{"compound": "Tl₂Au₃K₃", "space_group": "Cmcm, #63", "system": "neutral point defect Va(K), potassium-rich environment", "method": "r²SCAN", "ΔE_f [eV]": 1.13}
{"compound": "BeCdS₂", "space_group": "Pna2₁, #33", "method": "derived from a search for surface states (r2SCAN)", "remark": "may differ on a face or cut of like energy", "semi-local surface gap normalised to the bulk value, E_g,surf/E_g,bulk [%]": 100}
{"compound": "BeMo₂B", "space_group": "Amm2, #38", "system": "(111) slab", "method": "r²SCAN", "specific surface energy [J m⁻²]": 3.18}
{"compound": "Al₅PtSc", "space_group": "P4/mmm, #123", "system": "(101) slab", "method": "r²SCAN", "specific surface energy [J m⁻²]": 1.40}
{"compound": "TiMnBa₄O₈", "space_group": "Cmmm, #65", "method": "r2SCAN+U", "maximum local magnetic moment [Bohr magnetons]": 2.64, "saturation magnetic polarisation J_s [T]": 0.00, "energy advantage of parallel spin alignment over the best alternative arrangement [meV per magnetic atom]": -6}
{"compound": "Sn₂GaLa₅", "space_group": "I4/mcm, #140", "method": "r2SCAN+rVV10", "remark": "the magnetic order is undecided", "maximum local magnetic moment [Bohr magnetons]": 0.34, "saturation magnetic polarisation J_s [T]": 0.12, "absolute DOS spin polarization at E_F [%]": 47}
{"compound": "CoDySi₂", "space_group": "Cmcm, #63", "system": "(131) slab, without spin polarization", "method": "r²SCAN", "E_vac − E_F [eV]": 4.08}
{"compound": "SnPdMg", "space_group": "F-43m, #216", "system": "(111) slab", "method": "r²SCAN", "specific surface energy [J m⁻²]": 0.93}
{"compound": "CaMn16Cr7O32", "space_group": "P1", "method": "HSE06", "remark": "the magnetic order is undecided", "net magnetization [μB/atom]": 0.07}
{"compound": "IrBaAs", "space_group": "P2₁3, #198", "system": "(201) slab", "method": "r2SCAN+rVV10", "specific surface energy [J m⁻²]": 1.06}
{"compound": "alpha-LiAlO2", "space_group": "R-3m", "method": "r²SCAN", "elongation of the Wulff polyhedron": 1, "degree of flatness of the equilibrium particle shape": 1.09, "fraction of the Wulff shape covered by the predominant {hkl} family [%]": 86, "Wulff-averaged surface energy [J m⁻²]": 1.14, "nanoparticle formation energy (size 5 nm) [eV/atom]": -2.886, "sphericity of the Wulff shape": 0.835}
{"compound": "CdMgTe₂", "space_group": "P-4m2, #115", "system": "(100) slab, against: CdTe", "method": "band alignment (HSE06, as a correction to r2SCAN+rVV10)", "ΔE_c relative to CdTe (HSE06) [eV]": 0.41, "HSE06 hole injection barrier from CdTe [eV]": 0.34, "HSE06 limiting barrier height for carriers from CdTe [eV]": 0.34}
{"compound": "SnH₃CPO₃", "space_group": "P2₁/c, #14", "system": "scheme: MBD-FI, parts: layers", "method": "HSE06 without dispersion (on r2SCAN+rVV10's structures)", "exfoliation energy (HSE06, no vdW correction) [meV Å⁻²]": -0.8}
{"compound": "La2Ni4GeSb3", "space_group": "P4mm", "system": "(100) surface, no spin", "method": "r²SCAN", "specific surface energy [J m⁻²]": 0.87}
{"compound": "In₃YN₄", "space_group": "Cm, #8", "method": "r2SCAN+rVV10", "density ρ [g/cm3]": 6.31, "energy relative to competing phases [meV/atom]": 89, "cohesive energy E_c [eV/atom]": 4.47}
{"compound": "MnNdO₃", "space_group": "Pnma, #62", "method": "r²SCAN", "average volume per atom [A^3/atom]": 11.8, "experiment": "volume = 11.90 Å³/atom (diffraction)"}
{"compound": "C40 TaGe₂", "method": "GGA-PBEsol", "net magnetization [μB/atom]": 0.00}
{"compound": "chalcopyrite ZnGeAs2", "space_group": "I-42d", "method": "HSE06", "computed E_g [eV]": 1.03, "experiment": "band gap = 1.15 eV"}
{"compound": "Y₂SiTe", "space_group": "R-3m, #166", "method": "r2SCAN+rVV10", "density ρ [g/cm3]": 5.07, "energy relative to competing phases [meV/atom]": 15, "cohesive energy E_c [eV/atom]": 5.31, "Fermi-level density of states [per eV per atom]": 0.12}
{"compound": "W₁₃Ti₃", "space_group": "Amm2, #38", "method": "r²SCAN", "E_form [eV/atom]": -0.05}
{"compound": "scheelite-type Mo₂CeNaO₈", "space_group": "I-4, #82", "method": "r2SCAN+U", "E_form [eV/atom]": -2.52}
{"compound": "Zn₂NiTi₃", "space_group": "P-3m1, #164", "system": "(10-12) slab", "method": "r2SCAN+rVV10", "E_vac − E_F [eV]": 4.23}
{"compound": "Na₂TeO₄", "space_group": "Pbcn, #60", "method": "HSE06", "E_form [eV/atom]": -1.41, "experiment": "Na2TeO4 (phase not stated): formation enthalpy = -1270.7 kJ/mol (298 K)"}
{"compound": "AlPt₃Ni₁₂", "space_group": "P4/mmm, #123", "method": "r²SCAN", "E_form [eV/atom]": -0.16}